Computed values

[r2SCAN] Na3LuSb2 (space group I-42d, #122): mass density = 4.29 g/cm³, ΔE vs. competing phases = 40 meV/atom, atomization energy per atom = 2.86 eV per atom
[r2SCAN] Ti3Cd2C2 (space group R-3m, #166): average volume per atom = 14.4 Å³/atom
[HSE06 with spin-orbit coupling] Tl3TaS4 (space group P-43m): Eg,dir − Eg (HSE06+SOC) = 0.15 eV, SOC-induced band gap narrowing (HSE06) = 0.41 eV
[r2SCAN] Cs3NiCoO5 (space group P2_1/m, #11): mass density = 4.32 g/cm³, atomization energy per atom = 3.92 eV per atom, total density of states (TDOS) at EF = 0.152 per eV per atom
[PBE] TiCoB (space group P-62m), compare: mixture: PBE band gap = 0.00 eV
[r2SCAN] ScMoN3 (space group Pnma, #62): average volume per atom = 10.8 Å³/atom
[r2SCAN linear response, Monte Carlo] SrOs2O6 (space group R32, #155): Néel temperature from linear-response theory = 821 K
[r2SCAN+rVV10] MgNiBr4 (space group R-3m): average volume per atom = 24.8 Å³/atom
[r2SCAN] Cu4NiO5 (space group I4/m, #87): largest atom-resolved magnetic moment = 1.47 μ_B, Js = 0.00 T, FM stabilisation energy against the most favourable competing order = -53 meV per magnetic atom
[PBE] PrRhBi (space group Pnma): mass density = 10.24 g/cm³, total density of states (TDOS) at EF = 0.75 per eV per atom
[r2SCAN] orthorhombic Ca2Si: mass density = 2.18 g/cm³, ΔE vs. competing phases = -43 meV/atom, atomization energy per atom = 3.49 eV per atom; vs measured: density = 2.17 g/cm³ (PbCl2 type)
[r2SCAN+rVV10] Mn2IBr2F (space group Cm, #8): calculated band gap = 1.89 eV
[r2SCAN] LiTbCu2P2 (space group P-3m1, #164): ΔHf = -0.92 eV per atom
[r2SCAN+rVV10] K2RuBr6 (space group I4/mmm, #139): average volume per atom = 29.6 Å³/atom
[HSE06 with spin-orbit coupling] HfTaNbO7 (space group P1, #1): Eg,dir − Eg (HSE06+SOC) = 0.14 eV, SOC-induced band gap narrowing (HSE06) = 0.02 eV
[r2SCAN] Heusler Fe2TiSi: calculated smallest valence-to-conduction band separation at the same k-point = 0.84 eV; vs measured: Fe2TiSi (full Heusler L2_1, Fm-3m): band gap = 0.4 eV (film, 300 K, optical absorption)
[r2SCAN] Cu(OH)F (space group P2_1/c, #14): spin polarisation of the current along its most favourable direction = 0.0 %, maximum altermagnetic splitting ΔE_max = 0.00 eV, avg. altermagnetic splitting ΔE_avg = 0.000 eV, energy of the lowest non-altermagnetic order relative to the lowest altermagnetic order = -0.5 meV per magnetic atom
[HSE06] TlAlTe2 (space group I-42d, #122): calculated band gap = 2.22 eV
[r2SCAN] TaMnSb (space group F-43m): largest atom-resolved magnetic moment = 1.77 μ_B, Js = 0.21 T, unsigned degree of spin polarisation at EF = 100 %, FM stabilisation energy against the most favourable competing order = 57 meV per magnetic atom
[r2SCAN with spin-orbit coupling] tetragonal TlS (space group I4/mcm, #140): r2SCAN+SOC band gap = 0.60 eV; vs measured: band gap = 0.96 eV (single crystal, thermal gap from intrinsic conductivity normal to the cleavage plane)
[r2SCAN] CeOsB2 (space group Pnma, #62): total magnetic moment per atom = 0.00 μ_B/atom
[r2SCAN+rVV10] RbPbSb (space group Imm2, #44): mass density = 6.11 g/cm³, ΔE vs. competing phases = 21 meV/atom, atomization energy per atom = 2.64 eV per atom
[HSE06] SrMg2Si2 (space group I4/mmm, #139): calculated band gap = 0.00 eV
[PBE] Li3VO4 (space group I-42m, #121): calculated smallest valence-to-conduction band separation at the same k-point = 4.05 eV; vs measured: Li3VO4 (Pmn21): optical gap = 3.87 eV (single crystal, UV-visible transmission edge)
[r2SCAN] LiBe(SO4)F (space group Cc, #9): ΔHf = -2.27 eV per atom
[PBE] CsS3 (space group P-1, #2): calculated band gap = 1.61 eV
[r2SCAN+rVV10] NaBC (space group P63/mmc): static k value = 10.6
[r2SCAN+rVV10] Ba(OH)Cl·2H2O (space group Amm2, #38): total magnetic moment per atom = 0.00 μ_B/atom
[r2SCAN] MgRh2Tl (space group Cmmm, #65): total magnetic moment per atom = 0.00 μ_B/atom
[PBE] Li7AlSi2 (space group P21/m): total magnetic moment per atom = 0.00 μ_B/atom
[r2SCAN] Pb2GaSbO6 (space group Fm-3m): electronic dielectric permittivity εel (r2SCAN meta-GGA) = 5.65
[HSE06] KBS2O8 (space group C2, #5): calculated band gap = 7.43 eV